First-principles data

We ran GGA-PBE on Mn6FeNi7 (P4/mmm) (biaxially strained by -4.5% in the (001) plane) and found that its volume is 12.3 Å3/atom.
We ran GGA-PBE on SrFeCO2 (P4/mmm) and found that its volume is 12.0 Å3/atom.
We ran MACE-MPA-0+D3(BJ) (machine-learned potential) on wolframite-type MgWO4 (P2/c) (-3% biaxial strain in the (010) plane) and found that its volume is 10.9 Å3/atom. Measurements on unstrained MgWO4 (P2/c) find a volume of 11.00 Å³/atom (diffraction).
When Pd7Ga3 (C2/m) (biaxially strained by -3% in the (001) plane) is calculated with r²SCAN, the volume is 14.4 Å3/atom.
We ran PBE+D3(BJ) on Zn2SeTe (P3m1) (+3% uniaxial strain along [0001]) and found that its volume is 25.7 Å3/atom.
When B2 VMn (biaxially strained by -3% in the (001) plane) is calculated with r²SCAN, the volume is 11.2 Å3/atom. As measured, unstrained VMn (Pm-3m) has a volume of 12.19 Å³/atom (diffraction).
We ran GFN1-xTB (tight binding) on B1 titanium carbide and found that its volume is 9.8 Å3/atom. As measured, it has a volume of 10.13 Å³/atom (diffraction).
We ran MACE-MPA-0 (machine-learned potential) on NbW2 (Fmmm) (+2.4% biaxial strain in the (001) plane) and found that its volume is 17.1 Å3/atom.
We ran PET-OMat-S (machine-learned potential) on PdB (Pnma) (remark: doubtful: it relaxed to a cell whose proportions differ from the given one's by over 8%) and found that its volume is 10.8 Å3/atom.
When RuNiSi4 (R-3m) is calculated with GGA-PBEsol, the volume is 13.9 Å3/atom.
We ran MACE-MPA-0 (machine-learned potential) on HfSnO4 (P-4m2) and found that its volume is 11.5 Å3/atom.
We ran optB86b-vdW on B1 vanadium carbide and found that its volume is 8.9 Å3/atom. Experiment gives it a volume of 9.14 Å³/atom (diffraction).
When Na2MgPbO4 (I-4m2) (pressure: 3 GPa) is calculated with MACE-MPA-0 (machine-learned potential), the volume is 12.0 Å3/atom.
When PdTe2 (P-3m1) (+2% uniaxial strain along [1-100]) is calculated with r²SCAN, the volume is 25.2 Å3/atom. When unstrained PdTe2 (P-3m1) is measured, the volume is 23.90 Å³/atom (113 K, diffraction).
We ran SevenNet-l3i5 (machine-learned potential) on ordered Sn0.25Si0.75O2 (C2) and found that its volume is 16.5 Å3/atom.
We ran GGA-PBEsol on Sc2NbVAl4Sb4 (C222) (biaxially strained by -0.8% in the (010) plane) and found that its volume is 18.7 Å3/atom.
When Mg6O4SeS (P-3m1) is calculated with GGA-PBEsol, the volume is 12.3 Å3/atom.
When Sb2O3 (antimony trioxide) (Pccn) (biaxially strained by +1% in the (010) plane) is calculated with GGA-PBEsol, the volume is 16.8 Å3/atom. Experimentally, unstrained Sb2O3 (Pccn) has a volume of 16.50 Å³/atom (diffraction).
When PbSi2 (P3m1) is calculated with GGA-PBE, the volume is 27.0 Å3/atom.
We ran GFN1-xTB (tight binding) on anatase titanium dioxide (I4_1/amd) (biaxially strained by -1.2% in the (001) plane) and found that its volume is 10.1 Å3/atom. Experimentally, unstrained TiO2 (I41/amd) has a volume of 11.36 Å³/atom (diffraction).
We ran r²SCAN+rVV10 on PbSnO3 (lead metastannate) (P4mm) and found that its volume is 13.6 Å3/atom. Measurements on PbSnO3 (Fd-3m) find a volume of 15.39 Å³/atom (diffraction).
When Sn5Si9 (R3m) is calculated with GGA-PBE, the volume is 25.7 Å3/atom.
We ran GGA-PBEsol on TiW2CN2 (Amm2) and found that its volume is 10.0 Å3/atom.
When Ge2Sc2Te5 (P-3m1) (uniaxially strained by +0.75% along [0001]) is calculated with DFT-LDA, the volume is 26.6 Å3/atom.